Computed values

According to PBEsol, B2 AuCd (Pm-3m) has a magnetization M of 0.00 μB/atom. According to DD-r2SCANH with spin-orbit coupling, weberite-type Ag2ZnAlF7 has a DD-r2SCANH minimum direct gap minus fundamental gap of 0.04 eV. At the HSEsol level, Al8 Cd8 P1 Sb7 Te8 (P1) shows a ΔEf of -0.39 eV per atom. At the HSE06+D3 level, LaGaTe2 (R-3m) shows a calculated band gap of 0.78 eV. According to r2SCAN+U, Fe38 O39 (P-1) has an elastic shear modulus of 62 GPa and a Young's modulus of 167 GPa. At the r2SCAN level, K4 O7 V2 (C2/m) shows a magnetization M of 0.00 μB/atom. At the r2SCAN level, Hf5 N4 O1 Zr1 (Cm) shows a volume per atom of 12.7 Å³/atom. At the r2SCAN level, a neutral Ge vacancy in MnGe2Se4 (R-3m) shows a change in net spin moment caused by a single vacancy of 0.44 Bohr magnetons. According to r2SCAN, As1 P3 Sn2 Zn2 (40-1) (C2) has a surface formation energy of 0.85 J/m2. At the r2SCAN+rVV10 level, Li2 O6 Te1 W1 (P2_1/c) shows a volume per atom of 11.9 Å³/atom. When it is measured, the volume is 12.21 Å³/atom (293 K, diffraction). At the HSE06+D3 level, C2S2F4 (Pbca) shows a calculated minimum direct band gap of 4.72 eV, a D_calc of 2.14 g/cm3 and a decomposition energy (negative if stable) of 284 meV per atom. At the RPBE level, the (001) surface of Nb2Te (C2/m) shows a DFT-RPBE adsorption energy E_ads of H of -0.20 eV, an E_ads of OH (RPBE) of -0.33 eV and a relative adsorption energy Ead(H) − Ead(OH) at the RPBE level of 0.12 eV.